Computed values

dialuminum triselenide (Al₂Se₃) [Cc], biaxial ε∥ = -2%, (001) plane; HISS; volume: 24.2 Å³ per atom; vs measured: unstrained Al2Se3 (Cc): volume = 24.63 Å³/atom (diffraction)
PbZn2CdSe2Te2 [Cm]; PET-OMat-S (machine-learned potential) (remark: doubtful: this method may have relaxed the cell to another structure than the given one); volume: 30.5 Å³ per atom
B20 iron monosilicide; PBEsol; volume: 10.7 Å³ per atom
HfCa₂S₄ [I4/mmm]; AM05; volume: 24.0 Å³ per atom
molybdenum(III) bromide (MoBr₃) [R-3c]; BLYP (remark: not the ground state; doubtful); volume: 27.3 Å³ per atom; vs measured: MoBr3 (Pmmn): volume = 28.70 Å³/atom (298 K, diffraction)
TiSnO4 [I41md]; HSE12s; volume: 11.0 Å³ per atom
Ga₂InAs₂Sb [P3m1]; SCAN; volume: 26.6 Å³ per atom
ordered Sc₀.₇₅Al₀.₂₅N [Cmmm]; PET-OMat-S (machine-learned potential); volume: 10.8 Å³ per atom
ZnO [F-43m], +2.4% uniaxial strain along [001]; HSE06; volume: 12.0 Å³ per atom; vs measured: unstrained ZnO (P63mc): volume = 11.80 Å³/atom (diffraction)
Ni₂YbSi₂ [I4/mmm], biaxial ε∥ = -0.75%, (100) plane; PBEsol; volume: 14.3 Å³ per atom
MnP-type nickel monosilicide [Pnma], +2.25% [010] uniaxial strain; PBEsol; volume: 11.8 Å³ per atom; vs measured: unstrained NiSi (Pnma): volume = 12.10 Å³/atom (diffraction)
ordered Hf₀.₅Zr₀.₅GeO₄ [I-4]; r2SCAN; volume: 10.4 Å³ per atom
ordered HgS₀.₂₅Se₀.₅Te₀.₂₅ [Pmm2]; PBEsol; volume: 29.3 Å³ per atom
InPdPtSc [F-43m], biaxial ε∥ = -2.4%, (111) plane; MACE-MPA-0 (machine-learned potential); volume: 17.4 Å³ per atom
Ca₂SrO₃ [P-3m1], P = 6 GPa; r2SCAN; volume: 14.1 Å³ per atom
LiAg₂AsSe₄ [I-4]; PBEsol; volume: 24.4 Å³ per atom